Simulation summary

With DFT-PBEsol, we obtain for the (0001) surface of FeRh4Si2 in R-3m (19.9 Å film) a calculated band gap Eg of 0.00 eV.
With HSE12s, we obtain for the CaBiS2Br (100) surface in #12 (thickness t = 13.2 Å) a calculated band gap Eg of 2.03 eV.
In experiments on Nb3Br8 (layer-dimerized low-temperature phase, R-3m), the optical gap is 0.37 eV (single crystal, FTIR transmission spectroscopy). With HSE06+D3(BJ), we obtain for α-Nb3Br8 a calculated band gap Eg of 0.00 eV.
With DFT-PBEsol, we obtain for Ca2CuAl3 in #194 a calculated band gap Eg of 0.00 eV.
With DFT-HSE06, we obtain for Na2CdCl4 in #65 a calculated band gap Eg of 5.21 eV.
Calculations on UWN4 in #123 with r²SCAN+SOC yield a calculated band gap Eg of 0.00 eV.
With DFT-HSE06, we obtain for Cu2CdSiSSe3 in #8 a calculated band gap Eg of 1.71 eV.
With r²SCAN+rVV10, we obtain for the LaCrOSe2 (010) surface in #12 (thickness t = 5.8 Å) (remark: doubtful: the gap is so narrow that the bands may be crossed or inverted) a calculated band gap Eg of 0.04 eV.
With DFT (LDA), we obtain for the VCr2 (001) surface in #139 (thickness t = 17.2 Å) a calculated band gap Eg of 0.00 eV.
Calculations on the (11-20) surface of CsAuF6 in R-3 (11.9 Å film) with DFT-HSE06 yield a calculated band gap Eg of 4.61 eV.
With WC, we obtain for the Au4GeBi2 (110) surface in #11 (thickness t = 9.0 Å) a calculated band gap Eg of 0.00 eV.
With DFT-r2SCAN, we obtain for Mg2ZrTiO6 in #146 a calculated band gap Eg of 4.09 eV.
With DFT-r2SCAN, we obtain for the Mg3TiNi4 (110) surface in #123 (thickness t = 4.2 Å) a calculated band gap Eg of 0.00 eV.
In the lab, Ga0.5In0.5As (alloy) shows a band gap of 0.8 eV (polycrystal, 100 K, direct, n = 5e16 to 2.5e18 cm-3, photoconductivity). With optB88-vdW, we obtain for the GaInAs2 (110) surface in #26 (thickness t = 3.6 Å) a calculated band gap Eg of 1.60 eV.
Calculations on Mn2ZnO6 in #162 with DFT-HSE06 yield a calculated band gap Eg of 0.00 eV.
Calculations on the AgZn4 (001) surface in #139 (thickness t = 9.6 Å) with DFT-PBEsol yield a calculated band gap Eg of 0.00 eV.
Calculations on the (10-10) surface of In4PAs3 in R-3m (5.7 Å film) with SG4 yield a calculated band gap Eg of 0.00 eV.
With DFT-r2SCAN, we obtain for TiNbSi4 in #22 a calculated band gap Eg of 0.00 eV.
Calculations on the CaMnF6 (001) surface in #225 (thickness t = 12.1 Å) with MS-B86bl yield a calculated band gap Eg of 2.94 eV.
With DFT-HSE06, we obtain for the Cr4Al (110) surface in #87 (thickness t = 13.6 Å) a calculated band gap Eg of 0.00 eV.
With DFT-r2SCAN, we obtain for the (110) surface of Zr2InAl in Pmmm (7.5 Å film) a calculated band gap Eg of 0.00 eV.
With DFT-HSE06, we obtain for the (110) surface of Nb2MoZn in P4/mmm (6.9 Å film) a calculated band gap Eg of 0.00 eV.
With DFT (LDA), we obtain for the (001) surface of FePt2 in I4/mmm (11.3 Å film) a calculated band gap Eg of 0.00 eV.
Calculations on a (110) film of TaNbCrRu (about 11 Å thick, with V for the outermost Cr) with DFT-HSE06 yield a calculated band gap Eg of 0.00 eV.
Calculations on Ba2SrCaBi2 in #115 with vdW-DF2 yield a calculated band gap Eg of 0.00 eV.
Calculations on the Ag2B2SSe3 (100) surface in #5 (thickness t = 13.5 Å) with PBEsol+D3(BJ) yield a calculated band gap Eg of 1.71 eV.
With DFT-HSE06, we obtain for the Nb5Mo (110) surface in #123 (thickness t = 6.9 Å) a calculated band gap Eg of 0.00 eV.
Calculations on Mo2STe3 in C2/m with GW (G0W0@PBEsol) yield a calculated band gap Eg of 0.83 eV.
With HISS, we obtain for the Cs2HOCl (010) surface in #11 (thickness t = 9.3 Å) a calculated band gap Eg of 5.31 eV.
Calculations on the MoCoGe4 (110) surface in #26 (thickness t = 9.5 Å) with DFT-HSE06 yield a calculated band gap Eg of 0.00 eV.
With HSEsol, we obtain for Pt5SbSi in #123 a calculated band gap Eg of 0.00 eV.
With GW (G0W0@PBE), we obtain for Li8TeS3 in #221 a calculated band gap Eg of 3.94 eV.